Calculated properties

Within PBE, the (001) surface of iridarsenite (IrAs2) in P21/c (5.7 Å film) is found to have an IP of 4.78 eV.
Ge2BiSbTe2Se3 in No. 8 was studied in MACE-MPA-0 (machine-learned potential), where its E_form equals -0.19 eV per atom.
Si substituting for In in CuPt-ordered InAlP2 in R3m (1 in 7) was studied in PBE, where its calculated maximum gap around the Fermi energy equals 1.410 eV and its calculated highest occupied to lowest unoccupied eigenvalue gap equals 0.000 eV. When Al0.5In0.5P (alloy, F-43m) is measured, the smallest direct gap is 2.69 eV (film, 5 K).
Within HSE06@PBE, aluminum antimonide (AlSb) is found to have a calculated band gap of 1.78 eV. In the lab, it shows a band gap of 1.6 eV (300 K).
Neutral antisite tantalum on the silicon sublattice (next to 3 Nb, 9 Si and 2 Ta) in Ta2NbSi6 in No. 21 (36 atoms per supercell, pure elements as reference) was studied in PET-OMat-S (machine-learned potential), where its formation energy E_f equals 1.77 eV.
A (11-20) film of Li (about 8 Å thick) was studied in PBEsol, where its lattice constant a equals 3.424 Å, its b-axis lattice constant equals 3.850 Å, its mean nearest-neighbor separation equals 2.981 Å and its thickness excluding van der Waals radii equals 6.466 Å.
Within PBEsol, ZrPtSi2 (010) in No. 26 (slab thickness = 20.8 Å) is found to have a near-Fermi-level density of states (DOS, window half-width ≈ 0.2 eV) of 0.608 states/eV per atom.
Within WC, FePdNi (010) in No. 44 (slab thickness = 8.8 Å) (remark: doubtful: it includes the strain energy of another functional's geometry) is found to have a surface energy of 2.44 J/m².
Within PET-OMAD-S (machine-learned potential), YScInN3 in No. 156 is found to have a lowest ω_opt(Γ) (< 0 if imaginary) of 106.5 1/cm.
Ca2Pb3Sn2Sb in No. 115 was studied in PBE, where its calculated band gap equals 0.00 eV.
MoGeSi in I4mm was studied in PET-OMat-S (machine-learned potential), where its modulus of rigidity (Hill average) equals 140.3 GPa, its E_Hill equals 332.1 GPa, its second-order elastic constant C11 equals 324.7 GPa, its second-order elastic constant C12 equals 113.2 GPa, its second-order elastic constant C13 equals 80.95 GPa and its second-order elastic constant C33 equals 373.2 GPa.
Within r2SCAN+D3(BJ)-ATM, scheelite-type thorium germanate (001) (slab thickness = 11.5 Å) is found to have an electron affinity (EA) of 2.50 eV.
Within PBEsol, thortveitite-type magnesium pyroarsenate (110) in No. 12 (slab thickness = 15.3 Å) is found to have a calculated smallest direct gap of 3.446 eV.
cubic indium(III) nitride (110) (slab thickness = 8.9 Å) was studied in PBE, where its mean nearest-neighbor separation equals 2.142 Å, its slab thickness between the outermost nuclei equals 7.254 Å and its minimum nearest-neighbour distance equals 2.084 Å.
Within PBEsol, MoRu (11-20) in No. 187 (slab thickness = 8.2 Å) is found to have a work function φ of 4.26 eV.
Within LDA, VCo3 in No. 139 is found to have a calculated band gap of 0.00 eV.